formula & space group & system & theory & remark & result & experiment \\
\hline
Ta2TiWC2N2 & P3m1, no. 156 & periodic 2/2 multilayer & PBE & - & heat of formation -0.6 eV per atom & - \\
hcp hafnium & - & - & PET-MAD-S 1.6 (machine-learned potential) & - & volume per atom 23 Å3/atom & volume = 22.35 Å³/atom (diffraction) \\
ZrNbHfCN2 & P4/mmm & 1 + 1 superlattice & PBE & - & heat of formation -1.3 eV per atom & - \\
CdMg3Se2S2 & Cm, no. 8 & periodic 1/1 multilayer & TPSS & - & average electron effective mass 0.22 m0 & - \\
Nb (niobium) & - & - & MACE-MPA-0 (machine-learned potential) & - & volume per atom 18 Å3/atom & volume = 18.56 Å³/atom (diffraction) \\
Al4P3As & Amm2 & - & PBE & - & static dielectric constant ε_0 11 & - \\
Bi2S3 & - & sheet, two layers, turned 180°, S over S & revPBE+D3(BJ) & - & electron affinity χ 5.1 eV & - \\
WMoSe2S2 & P-6m2, no. 187 & periodic 2/2 multilayer & GFN1-xTB (tight binding) & doubtful: it relaxed to a cell whose proportions differ from the given one's by over 8% & bulk modulus K 56 GPa & - \\
Ga2SeS & - & 2D sheet & LDA & doubtful & electron affinity χ 3.8 eV & - \\
InGaTe2 & - & 2D sheet, bilayer, parallel stacking, Te over Ga & vdW-DF-cx & doubtful & electron affinity χ 4.0 eV & - \\
TaS2 (tantalum disulfide) & - & 2D sheet & LDA & - & work function φ 6.2 eV & - \\
ZrNbSi2 & Immm, no. 71 & - & PBE & - & ρ_calc 5.860 g/cm³; mean nearest-neighbour distance 2.653 Å; length of lattice vector a 3.737 Å; b lattice parameter 4.799 Å; lattice parameter c 7.594 Å; average distance d_avg from Zr to the 12 nearest atoms 2.923 Å & - \\
CdHgZn2Se2Te2 & Pmm2, no. 25 & periodic 2/2 multilayer & PET-OMat-S+D3(BJ) (machine-learned potential) & - & volume per atom 29 Å3/atom & - \\
BaNiPdAs2 & P2/m, no. 10 & periodic 2/2 multilayer & PET-OMat-S (machine-learned potential) & - & volume per atom 22 Å3/atom & - \\
CuNi & P4/nmm, no. 129 & periodic 2/2 multilayer & PBE & - & ρ_calc 8.912 g/cm³; mean nearest-neighbour distance 2.491 Å; length of lattice vector a 2.521 Å; lattice parameter c 7.167 Å; average distance d_avg from Ni to the 12 nearest atoms 2.506 Å; average distance d_avg from Cu to the 12 nearest atoms 2.545 Å & - \\
SnS2 (tin disulfide) & - & 2D sheet, bilayer, 0° twist, S atop S & r²SCAN & - & ionization potential 7.0 eV & - \\
Ni2In-type MnNiGe & - & - & r²SCAN & - & net spin moment 1.2 μB/atom & - \\
HfZrTi2Si2Ge2 & Pm, no. 6 & periodic 2/2 multilayer & r²SCAN & - & volume per atom 17 Å3/atom & - \\
In2NSb & P-4m2, no. 115 & - & r2SCAN+D4 & doubtful: it includes the strain energy of another functional's geometry & heat of formation 0.2 eV per atom & - \\
ScYInGaN4 & R3m, no. 160 & periodic 1/1 multilayer & PBEsol & - & average electron effective mass 0.35 m0 & - \\
Na2BiSbS3Se & Pmm2, no. 25 & periodic 2/2 multilayer & PET-OMAD-S (machine-learned potential) & - & heat of formation -0.7 eV per atom & - \\
ScInN2 & P3m1, no. 156 & periodic 3/3 multilayer & PBE & - & hole effective mass (harmonic mean over directions) 0.531 m0 & - \\
BiSbSe2Te & - & sheet, two layers, parallel, Se over Te & r2SCAN+D3(BJ) & - & ionization potential 5.6 eV & - \\
HfSSe & C2/m, no. 12 & - & r2SCAN+D3(BJ) & - & average distance d_avg from Se to the 3 nearest atoms 2.654 Å & - \\
zinc-blende SiGe & - & periodic 1/1 multilayer & LAK & - & volume per atom 22 Å3/atom & - \\
InGaSTe & - & 2D sheet, 180°-twisted bilayer with S in the hollow position & HSE06 & - & calculated electronic band gap 1.7 eV & - \\
TaNbCN & Pm, no. 6 & - & MACE-MPA-0 (machine-learned potential) & - & volume per atom 11 Å3/atom & - \\
TaWMo4 & Cmme & 2 + 2 superlattice & EAM (force field) & - & volume per atom 16 Å3/atom & - \\
TiVCrN3 & P-3m1, no. 164 & - & LDA & - & DOS near E_F (about ±0.4 eV) 0.724 states/eV per atom; spin polarization around the Fermi energy 16.59 %; maximum spin magnetic moment on a single atom 1.614 Bohr magnetons & - \\
Zn4TeSSe2 & P3m1, no. 156 & periodic 1/1 multilayer & r²SCAN & - & heat of formation -0.8 eV per atom & - \\
Fe2SbSe & P-6m2, no. 187 & - & HSE06 & - & calculated electronic band gap 0.0 eV & - \\
Co2AgPd & P-6m2, no. 187 & periodic 3/3 multilayer & PBE & - & volume per atom 14 Å3/atom & - \\